compound	space group	system	measured	functional	energy of formation [eV/atom]
KBaBe4As4	#123	-	-	GGA-PBE	-0.47
CsLuS2	#166	-	-	r2SCAN+rVV10	-2.12
cubic antiperovskite Na3OCl	-	-	-	r²SCAN	-1.65
Cd3PCl3	#164	-	-	GGA-PBE	-0.79
thallium monosulfide	#140	-	formation enthalpy = -52.72 kJ/mol (298 K)	GGA-PBE	-0.21
V2Ru	#139	-	-	r2SCAN+rVV10	-0.37
NaLiBe2N2	I4/mcm	-	-	r2SCAN+rVV10	-0.75
Bi3O4Br2	#65	no spin	-	r2SCAN+rVV10	-1.19
Eu3SnI8	#1	-	-	r2SCAN+rVV10	-1.50
MgBrCl	P21/c	-	-	HSE06+D3	-1.90
Na2AgSn2	#88	-	-	r²SCAN	-0.13
manganese selenate	#63	-	-	r²SCAN	-1.19
CrBeB4	#216	-	-	GGA-PBE	0.03
RhTe4	#14	-	-	r2SCAN+rVV10	-0.25
NbCo2Si2	I4/mmm	-	-	r²SCAN	-0.48
ScMn3FeIr5	#109	-	-	r²SCAN	-0.46
Gd2Y3P4	#164	-	-	r2SCAN+rVV10	-1.65
Rb2NaRuBr6	P-3m1	-	-	r²SCAN	-1.34
CdCl2-type nickel(II) bromide	#166	-	formation enthalpy = -51.8 kcal/mol (CdCl2 type, 298 K)	r²SCAN	-0.71
LiY2FeO6	#14	-	-	GGA-PBE	-2.53
GaPO4	P21/c	-	GaPO4 (trigonal, P3121): formation enthalpy = -1413 kJ/mol, or -2.441 eV/atom	GGA-PBE	-1.74
HfVMoN	P4/nmm	-	-	r²SCAN	-1.01
CeSiBO5	P31	-	-	r2SCAN+U	-3.33
Pb6Al2Ge6O21	#150	-	-	r2SCAN+rVV10	-1.90
Mn3Os3SiAs2	#189	-	-	r²SCAN	-0.28
KBiFe2O5	#15	-	-	r2SCAN+U	-1.65
potassium fluoroborate	#216	-	KBF4 (Pnma): formation enthalpy = -1881.5 kJ/mol (298 K)	GGA-PBE	-2.98
Ni5Be3	P4/mmm	-	-	r²SCAN	-0.33
ThMn2Si2	#139	-	-	r2SCAN+rVV10	-0.65
MnMoN2	#57	-	-	r²SCAN	-0.63
SnP2S6	#5	-	-	HSE06+D3	-0.36
TlAgSe	#62	-	formation enthalpy = -74.3 kJ/mol (298 K, EMF)	optB86b-vdW	-0.23